First-principles data

DFT-PBE predicts that the trigonal YZrRe4(10-10) surface in P-3m1, no. 164 has a work function of 3.46 eV.

DFT-r2SCAN gives Pt3P2 in P6/mmm a density of 10.74 g/cm³, an energy relative to competing phases of 424 meV per atom, a cohesive energy per atom of 4.89 eV per atom and a DOS at the Fermi level of 0.46 per eV per atom.

DFT-r2SCAN gives Na3TbCl6 in P-31c a volume of 25.5 Å³ per atom.

HSE (33% exact exchange) defect energies in mass action predicts that GaAs–AlAs alloy (25% AlAs) doped with Be to 10^18.6 cm⁻³, grown at 850 °C, anion share 0.65 and a hydrogen partial pressure of 10^−1 bar, with a post-growth anneal at 400 °C has a log₁₀(p/cm⁻³) of 18.59 and a thermodynamic supersaturation of -0.528 eV.

VASP (PBEsol with hybrid band edges) predicts that InAs–GaAs alloy (47% GaAs) doped with Be to 10^19.2 cm⁻³, grown at 500 °C, anion share 0.8 and a hydrogen partial pressure of 10^−1 bar, with a post-growth anneal at 400 °C has a log₁₀(p/cm⁻³) of 19.19, an acceptor depth of 0.0173 eV, a log10 of the compensating charge concentration in cm⁻³ of 17.13, a solid solubility as log10(atoms/cm³) of 18.67 and a thermodynamic supersaturation of 0.164 eV.

DFT-PBEsol predicts that the Si(111) surface with 2/3 ML H and 1/3 ML SH at a strain of −2.3% (remark: counted from the hydrogen-terminated face) has an induced surface stress of 0.119 N/m.

r²SCAN+rVV10 gives orthorhombic ScOF (scandium oxide fluoride) in Pca21, no. 29 a density of 3.99 g/cm³, an energy relative to competing phases of 14 meV per atom and a cohesive energy per atom of 6.77 eV per atom.

PET-MAD (on structures that it relaxed, not DFT) predicts that the cubic ErScIr2(110) surface in Fm-3m, no. 225 has an activation energy for dissociative chemisorption of N2(g) (ML potential energies and geometries) of 0.36 eV and a MLIP activation barrier Ea for dissociation of adsorbed N2 at MLIP-optimized geometries of 1.12 eV.

DFT-PBE gives the (001) surface of BaY2In3 in P4/mmm an E_surf of 0.58 J m-2.

r²SCAN+rVV10 gives cubic perovskite RbSrCl3 a density of 2.63 g/cm³, an energy relative to competing phases of 96 meV per atom and a cohesive energy per atom of 3.94 eV per atom.

r²SCAN+rVV10 predicts that rhombohedral La3AsS3 in R3c, no. 161 has a net magnetic moment μ of 0.00 μB per atom.

Our DFT code (PBEsol) gives InP: InP with 1 Mg, 1 P and 1 Zn added, and 2 In removed, in charge state −1, structure 915a52 an E_rel (start = 0) of -1.72 eV.

DFT-HSE06 gives threefold-coordinated F in 3 nm HfO2 on 1.6 nm SiO2 with a +0.2 V dipole a binding energy of 0.000 eV.

DFT-HSE06 gives anti-CdCl2-type dicesium oxide a computed minimum direct energy gap of 2.92 eV. In experiments on it, the smallest direct gap is 2.2 eV (powder, 4.2 K, optical absorption).

r²SCAN+rVV10 gives calcite-type aluminium orthoborate a density of 3.62 g/cm³, an energy relative to competing phases of -21 meV per atom and a cohesive energy per atom of 6.73 eV per atom.

HSE (25% exact exchange in Si, 33% in Ge) defect energies with mass action gives 650 °C-grown Si_(1−x)Ge_x:Ga (x = 39%, Ga concentration 10^19.33 cm⁻³) a log₁₀(p/cm⁻³) of 19.33 and a thermodynamic supersaturation of -0.112 eV.